Calculated properties

monoclinic ordered CdS₀.₆Se₀.₄ (Cm) / SevenNet-0 (machine-learned potential) / average volume per atom: 27.7 Å³/atom
Sb4AlN3As2 (Cm) / r2SCAN+SOC (remark: doubtful: it includes the strain energy of another functional's geometry) / E_f: 0.13 eV atom⁻¹
tetragonal In₃AuCa (I4mm) / WC / DOS within ~0.2 eV of E_F: 0.339 states/eV per atom
orthorhombic Al₂Cu₂IrPt (Fmm2) / PET-OMat-S (machine-learned potential) / average volume per atom: 14.8 Å³/atom
monoclinic CrMo₅ (C2/m), +1% uniaxial strain parallel to [010] / DFT (r2SCAN) / lattice constant a: 9.797 Å / b: 3.142 Å / c-axis lattice parameter: 6.200 Å / calculated density: 9.749 g/cm3 / mean nearest-neighbor separation: 2.674 Å / minimum first-shell distance around Cr: 2.664 Å
tetragonal SrSnO3 (I4/mcm), -1.2% uniaxial strain along [110] / hybrid DFT (HSE06) / mean lateral strain ε_lat: 0.287 %
C6H8N2O3 (C2/c) / r2SCAN+rVV10 / average volume per atom: 8.6 Å³/atom; vs lab value: volume 9.15 Å³/atom (120 K, diffraction)
tetragonal Cu₂AgFe (I4̄m2) / HSEsol / calculated E_g: 0.00 eV
HfTiGe (P-62m), -1% uniaxial strain along [11-20] / DFT (r2SCAN) / calculated E_g: 0.00 eV
acetic acid (C₂H₄O₂) (Pna2₁) / HSE06+D3(BJ) / average volume per atom: 9.3 Å³/atom
Sr2CoPd3Ga4 (P-4m2) / DFT (r2SCAN) (remark: doubtful: it relaxed to a cell whose proportions differ from the given one's by over 8%) / DOS within ~0.2 eV of E_F: 0.470 states/eV per atom / spin polarisation of the electronic states near the Fermi level: 5.71 % / largest atomic spin magnetic moment: 1.611 μ_B
monoclinic Ga₄Sc₅ (C2/m) / rVV10 (remark: doubtful: it includes the strain energy of another functional's geometry) / E_f: -0.47 eV atom⁻¹
orthorhombic CoMoNbTi (Imm2) / hybrid DFT (HSE06) / calculated E_g: 0.00 eV
antifluorite Rb2O (Fm-3m), at 1.5 GPa / DFT (r2SCAN) / average volume per atom: 24.4 Å³/atom; vs lab value: Rb2O (Fm-3m) at ambient pressure: volume 25.52 Å³/atom (diffraction)
hexagonal GaRuU (P6̄2m), +2.25% uniaxial strain parallel to [0001] / PBEsol+SOC / DOS within ~0.2 eV of E_F: 1.842 states/eV per atom / largest atomic spin magnetic moment: 1.176 μ_B / maximum on-site orbital magnetic moment (absolute value): 1.281 μ_B
UAs (Pm-3m) / hybrid DFT (HSE06) / average volume per atom: 22.0 Å³/atom; vs lab value: UAs (Fm-3m): volume 23.96 Å³/atom (diffraction)